Computed values

ScGaAl2N4 (Cmmm), -1.5% uniaxial strain along [100] / HSE06 / computed E_gap 3.50 eV
B2 Ga1 Rh2 (No. 139) / PBEsol / ρλ along the c-axis 35.99 10⁻¹⁶ Ω m²
Hf1 S4 Sn1 (No. 164), ε_biax = +0.5% in the (0001) plane / PET-OMAD-S+D3(BJ) (machine-learned potential) / strain energy Es 0.501 meV atom⁻¹ / ⟨σ∥⟩ (tension positive) 0.776 GPa
In2 S3 (No. 12), lattice fixed to that of Sn2S3 / LDA (remark: without LO-TO splitting) / maximum zone-center phonon frequency (no LO-TO splitting) 285 cm⁻¹; vs experiment: unstrained In2 S3 (beta, I41/amd): highest zone-centre phonon = 368 cm⁻¹ (300 K, Raman)